Formula  Symmetry  Case  Theory  Remark  Atomic volume [Å³/atom]  experiment
trigonal Au3CuIn2  P3m1  -  GGA-PBEsol  -  18.1  -
tetragonal FeCoPt4Ni4  P4mm  -  r²SCAN  -  12.8  -
orthorhombic Mn2Fe3Pt2Ni  Pmm2  at 9 GPa  r²SCAN  not the ground state  12.9  -
tetragonal ZrHg2Sb  I-4m2  -2.4% biaxial strain in the (001) plane  LDA  -  20.6  -
Ba2MnP2O8  C2/m  +0.8% biaxial strain in the (001) plane  CHGNet 0.3.0 (machine-learned potential)  -  17.3  unstrained Ba2MnP2O8 (P21/c): volume = 14.89 Å³/atom (diffraction)
rhombohedral Ba4O3  R-3m  at 4 GPa  GGA-PBEsol  -  23.5  -
tetragonal Yb4P2O  I4/mmm  -  MACE-MPA-0 (machine-learned potential)  -  21.0  -
monoclinic BaC2  C2/c  -  LDA  -  22.0  -
tetragonal Ba2Pt3CuSn4  P-4m2  -  GGA-PBEsol  -  23.5  -
monoclinic C6H6BFO2  P21/c  -1% biaxial strain in the (010) plane  HSE06+D3  -  9.4  unstrained C6H6BFO2 (P21/c): volume = 10.13 Å³/atom (294 K, diffraction)
hexagonal Pd2Pb  P63/mmc  +2% biaxial strain in the (0001) plane  EAM (force field)  -  20.1  -
monoclinic Ag3CoCu6Al2  Cm  -  HSE06  -  13.9  -
monoclinic Sn3TiTe8  C2/m  -  rev-vdW-DF2  -  30.4  -
PbSnS2  Amm2  -  r2SCAN+rVV10  -  24.7  -
monoclinic Ag2InSeS2  Cc  +3% biaxial strain in the (001) plane  r²SCAN  -  25.6  -
hanawaltite (Hg7O3Cl2)  -  +2% biaxial strain in the (001) plane  HSE06  -  23.9  unstrained Hg7O3Cl2 (Pbcm): volume = 22.02 Å³/atom (diffraction)